Calculated properties

vacancy-ordered double perovskite cesium tellurium bromide; PBEsol; cell volume per atom: 35.7 Å^3/atom; vs experiment: volume 35.71 Å³/atom (diffraction)